Simulation summary

PBEsol gives monoclinic HfO2 (P21/c) a calculated density of 10.33 g/cm^3, an average nearest-neighbor distance of 2.062 Å, a lattice parameter a of 5.075 Å, a unit-cell edge length b of 5.154 Å, a cell length c of 5.249 Å and a β (conventional cell) of 99.57 °. Experimentally, it has a density of 10.3 g/cm³ (monoclinic, powder) and a = 5.116, b = 5.172, c = 5.295 Å (on the paper's own axes). PBEsol predicts that W2CdMgO8 (P2, monoclinic) ([001] axis strained uniaxially by +2.4%) (remark: doubtful) has a directional harmonic mean hole mass ⟨1/mh*⟩⁻¹ of 1.670 m₀. r²SCAN+rVV10 predicts that BiAsSTe2 (R3m) (remark: without LO-TO splitting) has a highest optical phonon frequency at Γ of 215 cm⁻¹. PBE gives ordered Sc0.5Al0.5N (P4/mmm, tetragonal) (+0.8% biaxial strain parallel to (110)) (remark: without LO-TO splitting) a highest optical phonon frequency at Γ of 599 cm⁻¹. PBE0@PBE gives SnZrGeSi3N8 (R3m, rhombohedral) (ε = +2.4% along [0001], all other strain components zero) a computed minimum direct band gap of 2.590 eV. PET-OMat-S (machine-learned potential) gives PbFeRu2 (Fm-3m, cubic) a ΔHf of 0.39 eV/atom. PBE gives A15 V3Ge (Pm-3n) (+0.75% uniaxial strain along [001]) a V/N of 13.5 Å3/atom. Experiment gives unstrained V3Ge (Pm-3n) a volume of 13.69 Å³/atom (diffraction). PBEsol predicts that MoAl2 (I4/mmm) has a lowest optical phonon frequency at Γ (imaginary shown as negative) of 246.8 cm⁻¹. PBE predicts that CrMoN2 (R-3m) (on the lattice of TiMoN2) has a net magnetic moment μ of 0.68 μ_B/atom. PBEsol gives thortveitite-type Mg2As2O7 (C2/m, monoclinic) ([100] axis strained uniaxially by +1.6%) a longest Mg–X distance (X = first-shell neighbor) of 2.198 Å and a ⟨ε⊥⟩ of -0.471 %. PBEsol gives rocksalt MgO ((111) plane strained biaxially by +3%, remaining dimensions unchanged) an εs of 12.2. Measurements on unstrained MgO (Fm-3m) find a static permittivity of 9.6 (298 K). LDA gives Ta3MoO8 (Cm, monoclinic) (pressure: 6 GPa) a lattice parameter a of 12.68 Å, a unit-cell edge length b of 3.856 Å, a cell length c of 6.565 Å, a calculated density of 8.513 g/cm^3, an average nearest-neighbor distance of 1.904 Å and a d_avg (Ta site to first-shell neighbours) of 1.972 Å. r²SCAN+rVV10 predicts that NbMoS3Se (P3m1) (remark: doubtful: it includes the strain energy of another functional's geometry) has a ΔHf of -1.03 eV/atom. PET-OMat-S (machine-learned potential) predicts that LiNaSb2F12 (R-3m, rhombohedral) (+0.8% biaxial strain parallel to (10-10)) has a ΔE vs. the undeformed cell of 0.253 meV atom⁻¹ and a mean in-plane normal stress in the tension-positive convention of 0.293 GPa. PBEsol0 gives WSTe (P-6m2, hexagonal) ([11-20] axis strained uniaxially by +1.2%) (remark: doubtful: it includes the strain energy of another functional's geometry) a ΔE vs. the undeformed cell of 3.000 meV atom⁻¹. PBEsol gives ordered In0.5Sc0.5N (Pna2_1, orthorhombic) a lattice parameter a of 6.115 Å, a unit-cell edge length b of 7.048 Å, a cell length c of 5.481 Å, a calculated density of 5.280 g/cm^3, an average nearest-neighbor distance of 2.105 Å and a d_min(In–first shell) of 2.158 Å.